GGA-PBEsol run on barium cerium cobalt oxide (BaCeCo2O6) (space group No. 123), external pressure of 2 GPa finished: lattice parameter a = 3.768 angstrom, lattice parameter c = 7.572 angstrom, theoretical density = 7.588 g/cc, mean NN distance = 2.033 angstrom, shortest O–neighbor distance in the first coordination shell = 1.890 angstrom, d_max from O to its first coordination shell = 1.900 angstrom
r²SCAN run on La2Cd2Ge (space group Cmcm), +0.75% uniaxial strain along [100] finished: lattice parameter a = 4.333 angstrom, b-axis lattice constant = 28.51 angstrom, lattice parameter c = 4.617 angstrom, theoretical density = 6.701 g/cc, mean NN distance = 2.960 angstrom, shortest Cd–neighbor distance in the first coordination shell = 2.733 angstrom
r2SCAN+rVV10 run on Hf2TaS2Se4 (space group No. 156), uniaxially strained by +1.6% along [0001] finished: lattice parameter a = 3.623 angstrom, lattice parameter c = 18.64 angstrom, theoretical density = 7.197 g/cc, mean NN distance = 2.587 angstrom, shortest S–neighbor distance in the first coordination shell = 2.511 angstrom, d_max from S to its first coordination shell = 2.526 angstrom
HSE06+D3 run on C14H24Si2 (space group No. 12) finished: lattice parameter a = 13.92 angstrom, b-axis lattice constant = 10.51 angstrom, lattice parameter c = 5.592 angstrom, theoretical density = 1.056 g/cc, mean NN distance = 1.133 angstrom, conventional unit-cell parameter β = 107.2 degrees; vs lab value: a = 14.083, b = 10.649, c = 5.723 Å (single crystal, 173 K, single-crystal X-ray diffraction, on the paper's own axes)
HSE06+D3 run on C10H10Br2O2 (space group No. 9), external pressure of 2 GPa finished: lattice parameter a = 5.122 angstrom, b-axis lattice constant = 17.55 angstrom, lattice parameter c = 10.92 angstrom, theoretical density = 2.249 g/cc, mean NN distance = 1.216 angstrom, shortest C–neighbor distance in the first coordination shell = 1.083 angstrom; vs lab value: C10H10Br2O2 (Cc): a = 5.451, b = 18.595, c = 11.426 Å (single crystal, 295 K, single-crystal diffraction, on the paper's own axes)
rev-vdW-DF2 run on Zr2VS4Te2 (space group No. 8) finished: lattice parameter a = 13.99 angstrom, b-axis lattice constant = 3.600 angstrom, lattice parameter c = 9.348 angstrom, theoretical density = 4.678 g/cc, mean NN distance = 2.549 angstrom, conventional unit-cell parameter β = 111.5 degrees
HSE06 run on scandium silver hafnium sulfide (ScAgHfS4) (space group No. 74), uniaxially strained by -2% along [010] finished: lattice parameter a = 7.534 angstrom, b-axis lattice constant = 7.454 angstrom, lattice parameter c = 10.86 angstrom, theoretical density = 5.006 g/cc, mean NN distance = 2.518 angstrom, shortest Hf–neighbor distance in the first coordination shell = 2.528 angstrom
r2SCAN+D3(BJ) run on C8H16N2O8S2 (space group P-1) finished: lattice parameter a = 5.234 angstrom, b-axis lattice constant = 6.473 angstrom, lattice parameter c = 10.25 angstrom, theoretical density = 1.729 g/cc, mean NN distance = 1.143 angstrom, shortest N–neighbor distance in the first coordination shell = 1.024 angstrom; vs lab value: a = 5.254, b = 6.59, c = 10.342 Å (single crystal, 125 K, single-crystal X-ray diffraction, on the paper's own axes)
GGA-PBEsol run on TiFeNiAl intermetallic (space group No. 216) finished: lattice parameter a = 5.783 angstrom, theoretical density = 6.506 g/cc, mean NN distance = 2.504 angstrom
r²SCAN run on lithium strontium ruthenium oxide (LiSr2RuO6) (space group No. 87) finished: lattice parameter a = 5.479 angstrom, lattice parameter c = 7.929 angstrom, theoretical density = 5.292 g/cc, mean NN distance = 2.037 angstrom
HSE06 run on MgSc2SnN4 (space group Pmm2) finished: lattice parameter a = 3.633 angstrom, b-axis lattice constant = 4.508 angstrom, lattice parameter c = 6.450 angstrom, theoretical density = 4.542 g/cc, mean NN distance = 2.077 angstrom
HSE06 run on CsBrF6 (caesium hexafluorobromate) (space group No. 166) finished: lattice parameter a = 5.861 angstrom, lattice parameter c = 16.04 angstrom, theoretical density = 3.412 g/cc, mean NN distance = 2.048 angstrom, shortest Cs–neighbor distance in the first coordination shell = 3.340 angstrom, d_max from Cs to its first coordination shell = 3.340 angstrom